DFT results

* InAl2Sb3 (space group P3m1): HSE06@PBE theoretical bandgap 1.06 eV
* rhombohedral MgCdGeSiO6 (space group R3), +3% equibiaxial strain in (0001): r²SCAN theoretical bandgap 3.31 eV
* MgZn2O3 (space group Imm2), +1% biaxial strain in the (001) plane: HSE06@PBE theoretical bandgap 3.14 eV; vs measured: MgZn2O3 (alloy, P63mc): band gap 3.99 eV (film, optical transmission)
* tetragonal tin silicide (SnSi2) (space group I-4m2), -2.25% equibiaxial strain in (001): r²SCAN+SOC theoretical bandgap 0.30 eV